First-principles data

MgHg3SeTe3 in R3m, +0.8% biaxial strain in the (0001) plane
functional: PET-OMat-S (machine-learned potential)
atomic volume: 35 Å3/atom

LaAu2Al in R-3m
functional: PET-OMat-S (machine-learned potential)
remark: doubtful: it relaxed to a cell whose proportions differ from the given one's by over 8%
atomic volume: 23 Å3/atom

Rh (rhodium metal) in I4/mmm
functional: GFN1-xTB (tight binding)
atomic volume: 15 Å3/atom
experimental value: Rh (Fm-3m): volume = 13.75 Å³/atom (diffraction)

Mn2AuGe in P4/mmm
functional: PBEsol
atomic volume: 14 Å3/atom

Ba2ScSbO6 in Fm-3m, +0.75% biaxial strain in the (001) plane
functional: N12
atomic volume: 14 Å3/atom

InGaN2 in R-3m
functional: N12
atomic volume: 11 Å3/atom

TiV2N in P4/nmm
functional: HISS
atomic volume: 11 Å3/atom

NaAg3TiS4 in P-43m
functional: PET-OMat-S (machine-learned potential)
atomic volume: 25 Å3/atom

NaCl-type cadmium selenide
functional: HSE06
atomic volume: 23 Å3/atom
experimental value: CdSe (P63mc): volume = 28.05 Å³/atom (diffraction)

TiVC2 in P-6m2
functional: LDA
atomic volume: 11 Å3/atom

Li5YO4 in C2/m
functional: r2SCAN
atomic volume: 11 Å3/atom

Ga2AlAs3 in I-4m2, +1% biaxial strain in the (001) plane
functional: PBEsol
atomic volume: 23 Å3/atom

NaAgTiF6 in P312
functional: HSE06
atomic volume: 15 Å3/atom

Cs2Pb2O3 in I213
functional: r2SCAN+rVV10
atomic volume: 26 Å3/atom

In2Ga2PAs3 in R3m, +3% biaxial strain in the (10-10) plane
functional: optPBE-vdW
atomic volume: 27 Å3/atom

CuIn2SbSe2 in I-4m2
functional: HISS
atomic volume: 28 Å3/atom

scheelite-type yttrium orthovanadate
functional: HSEsol
atomic volume: 11 Å3/atom
experimental value: YVO4 (I41/amd): volume = 13.28 Å³/atom (diffraction)

ZrNiCuAl in F-43m, +0.75% biaxial strain in the (001) plane
functional: TPSS
atomic volume: 15 Å3/atom

CsAcSe2 in P63/mmc, +1.6% biaxial strain in the (11-20) plane
functional: optB86b-vdW
atomic volume: 39 Å3/atom

CoNi2Cu3Zn3Al3 in Cmm2
functional: HSE06
atomic volume: 12 Å3/atom

Zr2N2Te in P63/mmc, at 5 GPa
functional: AM05
atomic volume: 16 Å3/atom

HfPdAgAl in F-43m, at 10 GPa
functional: LDA
atomic volume: 15 Å3/atom

SnSi2Ge3 in P3m1
functional: PBEsol
atomic volume: 24 Å3/atom

cubic antiperovskite Ca3GeO in Pm-3m
functional: LDA
atomic volume: 20 Å3/atom
experimental value: volume = 21.14 Å³/atom (diffraction)